When HgCu$_{2}$GeS$_{2}$Te$_{2}$ (space group C2) (under biaxial strain of -2% in the (010) plane) is calculated with HSE, the volume is 23.8 Å³ per atom. When GaIn$_{3}$Y$_{4}$Se$_{2}$ (space group Pm) (+1.6% uniaxial strain parallel to [010]) is calculated with GGA-PBEsol, the volume is 24.1 Å³ per atom. When GaAl$_{6}$P$_{3}$As$_{4}$ (space group R3m) is calculated with GGA-PBEsol, the volume is 21.8 Å³ per atom. We ran r2SCAN+D3(BJ) on HgCdMg$_{2}$S$_{2}$Se$_{2}$ (space group Pmm2) (under biaxial strain of +3% in the (010) plane) and found that its volume is 26.2 Å³ per atom. We ran GGA-PBEsol on InGa$_{2}$AsSb$_{2}$ (space group Imm2) and found that its volume is 28.4 Å³ per atom. We ran GGA-PBEsol on CdZnCa$_{8}$Ba$_{2}$ (space group I4/mmm) and found that its volume is 37.8 Å³ per atom. We ran GAM on antiperovskite Ca3SnO (space group Pm-3m) (-1.5% uniaxial strain along [111]) and found that its volume is 23.3 Å³ per atom. When unstrained Ca3SnO (Pm-3m) is measured, the volume is 22.59 Å³/atom (diffraction). When Sn$_{3}$S$_{2}$Se$_{4}$ (space group P3m1) is calculated with r2SCAN+D3(BJ), the volume is 25.2 Å³ per atom. When Hg$_{2}$CuBS$_{4}$ (space group I$\bar{4}$) is calculated with PET-OMAD-S (machine-learned potential), the volume is 18.7 Å³ per atom. We ran HSE on Be2HgS4Zn (space group P-42m, no. 111) and found that its volume is 18.2 Å³ per atom. When AuZn2Ga (space group R3m) is calculated with HSE, the volume is 17.8 Å³ per atom. When B2 RuAl (space group Pm-3m) (-3.6% uniaxial strain along [001]) is calculated with rev-vdW-DF2, the volume is 13.2 Å³ per atom. In experiments on unstrained RuAl (Pm-3m), the volume is 13.39 Å³/atom (diffraction). When Al$_{2}$GeS (space group I$\bar{4}$2d) (under biaxial strain of -1.5% in the (110) plane) is calculated with HSE, the volume is 21.5 Å³ per atom. We ran GGA-PBEsol on Ag$_{2}$Cs$_{2}$SiC$_{3}$ (space group Pmm2) and found that its volume is 32.7 Å³ per atom. We ran PBEsol+D3 on ZnCaRb$_{2}$F$_{6}$ (space group Fm$\bar{3}$m) and found that its volume is 15.4 Å³ per atom. When ordered InP$_{0.8}$As$_{0.2}$ (space group I$\bar{4}$m2) is calculated with r²SCAN, the volume is 26.3 Å³ per atom. When MAX-phase GaNb$_{2}$C is calculated with GGA-PBEsol, the volume is 14.2 Å³ per atom. We ran GGA-PBEsol on D022 Al$_{3}$Ta (under biaxial strain of -1.5% in the (100) plane) and found that its volume is 15.3 Å³ per atom. Experimentally, unstrained Al3Ta (I4/mmm) has a volume of 15.75 Å³/atom (293 K, diffraction). We ran r²SCAN on CsClI$_{6}$ (space group R$\bar{3}$m) and found that its volume is 48.0 Å³ per atom. When Pd$_{2}$CaSrSi$_{2}$ (space group P4mm) is calculated with r²SCAN, the volume is 21.7 Å³ per atom. We ran TM on CdAs$_{2}$ (space group I4$_{1}$22) (-2.25% uniaxial strain parallel to [110]) and found that its volume is 24.2 Å³ per atom. We ran HSEsol on Ru$_{2}$TiCN$_{2}$ (space group Cm) (remark: doubtful: it relaxed to a cell whose proportions differ from the given one's by over 8%) and found that its volume is 9.9 Å³ per atom. When Zn$_{2}$CdSTe$_{2}$ (space group I$\bar{4}$m2) (+1.5% uniaxial strain parallel to [001]) is calculated with r²SCAN, the volume is 27.4 Å³ per atom. We ran r2SCAN+rVV10 on CuCd2InSe4 (space group Cm) (+2% biaxial strain in the (010) plane) and found that its volume is 26.8 Å³ per atom.